First-principles data

We ran DFT-HSE06 on Ca3Sn2As2Se2 (R-3m) and found that its computed band gap is 0.70 eV.
When monoclinic Co3SeS5 (P21, No. 4) is calculated with DFT-r2SCAN, the density is 5.23 g/cm³, the energy above competing phases is 19 meV/atom, the cohesive energy is 3.92 eV/atom and the states at Fermi level is 0.27 per eV per atom.
We ran DFT-r2SCAN on Sc2ZrWRu4 (R-3m) and found that its formation energy is -0.55 eV per atom.
We ran DFT-r2SCAN on the (001) facet of orthorhombic Ta2Os5Ga2 (Cmcm, No. 63) and found that its surface energy is 2.53 J/m².
When Fe5Ni3 (P4/mmm) is calculated with DFT-r2SCAN, the volume is 11.3 Å³ per atom.
We ran r²SCAN+rVV10 on tetragonal CdZnBe2Te4 (I-4, No. 82) and found that its density is 5.55 g/cm³, its energy above competing phases is 20 meV/atom and its cohesive energy is 3.07 eV/atom.
We ran DFT-r2SCAN on orthorhombic strontium uranate and found that its magnetic moment is 0.00 μB per atom.
When Li2SO4 (Fd-3m) is calculated with DFT-r2SCAN, the formation energy is -1.95 eV per atom. As measured, Li2SO4 (P21/c) has a formation enthalpy of -1434.4 kJ/mol (298 K).
When monoclinic Ba3SnSi3Se (Cc, No. 9) is calculated with DFT-HSE06, the computed least direct gap is 0.99 eV and the computed band gap with spin-orbit coupling is 0.99 eV.
When an interstitial H atom in tetragonal TiNbC2 (I41/amd, No. 141) is calculated with DFT-r2SCAN, the change of the cell's net moment with one H atom added is 0.00 μB.
When the (210) surface of CdIr2Se4 (Fd-3m) is calculated with DFT-r2SCAN (remark: may be polar), the surface energy is 0.97 J/m².
We ran DFT-r2SCAN on monoclinic double perovskite Sr2ScNbO6 and found that its computed band gap is 3.52 eV.
We ran DFT-r2SCAN on hexagonal Hf4In3C2 (P-6m2, No. 187) and found that its volume is 18.6 Å³ per atom.
We ran r²SCAN+rVV10 on the (0001) facet of 2H-molybdenum disulfide (P63/mmc, No. 194) and found that its ionization energy is 5.71 eV. In experiments on MoS2 (2H monolayer, P63/mmc), the ionisation energy is 6.02 eV (monolayer, UPS).
We ran r²SCAN+rVV10 on monoclinic Be2SnSiAs4 (C2, No. 5) and found that its density is 4.74 g/cm³, its energy above competing phases is 8 meV/atom and its cohesive energy is 3.81 eV/atom.
We ran the study of doping limits (r²SCAN+rVV10, against HSE06's band edges) on trigonal Mo2SbAs3Te4 (P3m1, No. 156) and found that its p-type doping limit above the valence-band top is 0.02 eV and its n-type doping limit below the conduction-band bottom is 0.02 eV.
When cubic CoGa7Sb8 (F-43m, No. 216) is calculated with r²SCAN+rVV10, the bulk modulus is 56 GPa.
When rhombohedral BaMg2(AsO4)2 (R-3, No. 148) is calculated with DFT-r2SCAN, the shear modulus is 47 GPa and the Young's modulus is 114 GPa.
When orthorhombic Pt2TlIn (Pmmn, No. 59) is calculated with DFT-r2SCAN, the bulk modulus is 115 GPa.
We ran an optimally tuned hybrid with spin-orbit coupling on triclinic Sr2B5O9(OH)·H2O (P1, No. 1) and found that its computed band gap is 9.11 eV.
When monoclinic calcium pyroantimonate (P21, No. 4) is calculated with DFT-HSE06, the magnetic moment is 0.00 μB per atom.
When cubic Ca3MgSe4 (Pm-3m, No. 221) (compare: mixture) is calculated with RPBE against the same mixture relaxed again, the energy in RPBE above the mixture of its competing phases is 40 meV per atom.
When V2CN (P63/mmc) is calculated with DFT-r2SCAN (remark: the magnetic order is undecided), the magnetic moment is 0.18 μB per atom.
We ran DFT-r2SCAN on the (001) facet of monoclinic Mg2Ni9O13 (Cm, No. 8) and found that its adsorption energy of H2O by r2SCAN is -1.09 eV, its adsorption energy of NH3 by r2SCAN is -1.41 eV and its adsorption energy of H2O less that of NH3 by r2SCAN is 0.32 eV.
When the (01-1) surface of Bi12RhTa2ReO28 (P1) is calculated with DFT-r2SCAN, the surface energy is 0.54 J/m².
When rhombohedral LaTh3C4 (R-3m, No. 166) is calculated with DFT-r2SCAN, the computed band gap is 0.00 eV.
We ran DFT-HSE06 on triclinic Ca7La16BeSn8O48 (P1, No. 1) and found that its volume is 14.3 Å³ per atom.
We ran DFT-r2SCAN on orthorhombic NiRu (Pmmn, No. 59) and found that its volume is 12.1 Å³ per atom.
When the (131) facet of monoclinic V3Si5As (C2, No. 5) is calculated with r²SCAN+rVV10, the surface energy is 2.02 J/m².
We ran DFT-HSE06 on tetragonal Cs2KNbF6 (I4/mmm, No. 139) and found that its computed band gap is 2.20 eV.
When rhombohedral ordered MoTe1.5Se0.5 (R3m, No. 160) is calculated with r²SCAN+rVV10, the shear modulus is 29 GPa and the Young's modulus is 70 GPa.
We ran r²SCAN+U on Y7TiW7SiO32 (P1) (remark: the magnetic order is undecided) and found that its largest atomic moment is 0.44 μB, its magnetisation is 0.06 T and its lead of parallel spins over the best other order is -0.8 meV per magnetic atom.